Computed values

crystal, symmetry, system, method, remark, result, expt.
tetragonal BaAgGa6, P4/mmm, -, r²SCAN, -, bulk modulus 60 GPa, -
trigonal MnIr3Al2, P-3m1, -, HSE06, -, calculated band gap 0.00 eV, -
orthorhombic LuFeGe2, Cmcm, -, HSE06, -, volume 17.2 Å³/atom, -
tetragonal La2CoAuC, P4/mmm, -, r²SCAN, "doubtful: the average over energy may be far from the value at the Fermi level itself, and can even change the other way", density of states within about 0.2 eV of the Fermi level 0.524 states/eV per atom, -
In2PbC, P63/mmc, -, LDA, -, density of states within about 0.2 eV of the Fermi level 0.296 states/eV per atom, -
orthorhombic Mn2Ni4PtPd, Pmmm, ε_biax = +1.5% in the (001) plane, HSE06, -, "density of states within about 0.2 eV of the Fermi level 0.308 states/eV per atom; spin polarisation near the Fermi level -13.80 %; largest spin moment on one atom 4.240 μB; energy relative to the unstrained cell 0.174 meV/atom; mean in-plane stress, positive in tension 0.367 GPa", -
monoclinic Zr2V2S7Se, Cm, at the lattice parameters of Zr2Sn2S7Se, HSE06, -, net moment 0.17 μB/atom, -
monoclinic La2Pd2Au3, C2/m, -, rMS-RPBEl, -, calculated band gap 0.00 eV, -
orthorhombic ordered W0.75Mo0.25N, Pmm2, -, PBEsol+DMFT, -, largest lasting moment of a d shell in the paramagnet 0.084 μB; largest instantaneous moment of a d shell 1.715 μB; mass enhancement of the quasiparticles 1.045, -
KTlZn2P2, P-3m1, -, PBEsol, -, lowest optical phonon at the zone centre (negative if imaginary) 42.52 cm⁻¹, -
tetragonal MgTiPt6, P4/mmm, -, r²SCAN, -, lattice constant a 3.928 Å; lattice constant c 7.822 Å; density 17.10 g/cm³; mean distance to the nearest neighbour 2.752 Å, -
orthorhombic GdAu4In6, Fddd, -, PBE+U, -, energy of formation -0.30 eV/atom, -
hexagonal AuRhS2, P63/mmc, -, N12, -, elastic constant C13 97.33 GPa; elastic constant C33 319.7 GPa; elastic constant C44 19.59 GPa; Poisson's ratio (Hill average) 0.363; longitudinal speed of sound in a polycrystal 4.474 km/s; transverse speed of sound in a polycrystal 2.075 km/s, -
TiWCo6, Fm-3m, -, PET-OMat-S (machine-learned potential), without LO-TO splitting, top optical phonon 291 cm-1, -
rhombohedral Ta3WS6, R3, +2.4% axial strain in the [11-20] direction, PET-MAD-S 1.6 (machine-learned potential), -, volume 17.6 Å³/atom, -
monoclinic AgGaOS, P21/c, -, WC, doubtful: it includes the strain energy of another functional's geometry, energy of formation -0.93 eV/atom, -
TaRh5, Cmmm, -, PET-OMat-S (machine-learned potential), without LO-TO splitting, top optical phonon 227 cm-1, -
hexagonal Na3LiGa4C4, P-6m2, -, HSE06, -, volume 14.8 Å³/atom, -
monoclinic Li2AgTaSeS3, Cm, Cm atomic arrangement with 100% mixed pairs, TM, -, calculated band gap 2.32 eV, -
triclinic HfTa2AlC4, P1, P1 atomic arrangement with 50% mixed pairs, PET-MAD-S 1.6 (machine-learned potential), -, energy relative to the C2/m order -10.84 meV/atom, -
monoclinic C28H16N2, C2/c, -, rVV10, without LO-TO splitting, top optical phonon 3129 cm-1, -
rhombohedral indium(III) selenide (In2Se3), R-3m, external pressure of 2 GPa, PBEsol, -, volume 23.1 Å³/atom, In2Se3 (R-3m) at ambient pressure: volume 27.85 Å³/atom (diffraction)
CdAl2O4, P-42m, -, optB88-vdW, doubtful: it includes the strain energy of another functional's geometry, energy of formation -2.57 eV/atom, "CdAl2O4 (Fd-3m): formation enthalpy -1917 kJ/mol (298 K, Kubaschewski's thermochemical tables)"
orthorhombic TiNiPb, Cmcm, -, PBEsol, -, volume 16.2 Å³/atom, -
cubic lead(II) oxide (PbO), Pm-3m, -, optPBE-vdW, -, volume 16.7 Å³/atom, PbO (P4/nmm): volume 19.84 Å³/atom (diffraction)
rhombohedral TiVN2, R-3m, -1.2% axial strain in the [11-20] direction, PET-OMAD-S (machine-learned potential), -, volume 8.8 Å³/atom, -
monoclinic Rb2PbHfSe4, P2/m, at the lattice parameters of K2PbHfSe4, PBEsol, -, shear modulus (Hill average) 25.91 GPa; Young's modulus (Hill average) 65.94 GPa; Poisson's ratio (Hill average) 0.272; longitudinal speed of sound in a polycrystal 3.582 km/s; transverse speed of sound in a polycrystal 2.004 km/s, -
orthorhombic ordered GeS0.2Te0.8, Imm2, -, MACE-MPA-0 (machine-learned potential), -, lowest optical phonon at the zone centre (negative if imaginary) -53.21 cm⁻¹, -
trigonal ZrMoSi2C4, P3m1, P3m1 atomic arrangement with 30% mixed pairs, PET-MAD-S 1.6 (machine-learned potential), -, energy relative to the P3m1 order with 40% unlike pairs -48.93 meV/atom, -
cubic Sc3GeN, Pm-3m, external pressure of 12 GPa, N12, -, volume 14.6 Å³/atom, -
tetragonal Zr5Cu2In, I4/mmm, at the lattice parameters of Zr5Cu2Al, r²SCAN, -, calculated band gap 0.00 eV, -
RbTaP2O8, C2/m, +1.5% uniaxial strain along [001], PET-MAD-S 1.6 (machine-learned potential), -, volume 16.0 Å³/atom, -